UOSe (P4/nmm): calculated and measured properties

Density: calculated: DFT (r2SCAN) 10.22 g/cm³; r2SCAN+rVV10 10.36 g/cm³; DFT (PBEsol) 10.94 g/cm³ | expt.: 10.4 g/cm³ (tetragonal)
Volume: calculated: DFT (PBEsol) 16.84 Å³/atom; DFT (r2SCAN) 18.03 Å³/atom; r2SCAN+rVV10 17.79 Å³/atom; PET-OMat-S (machine-learned potential) 17.72 Å³/atom | expt.: 17.70 Å³/atom (diffraction); 17.48 Å³/atom (113 K, diffraction); 17.61 Å³/atom (100 K, diffraction)
Lattice constant a: calculated: DFT (PBEsol) 3.812 Å | expt.: 3.908 Å (PbFCl type); 3.904 Å (PbFCl type); 3.901 Å (PbFCl type)
Lattice constant c: calculated: DFT (PBEsol) 6.955 Å | expt.: 6.971 Å (100 K, diffraction); 6.98 Å (PbFCl type); 6.981 Å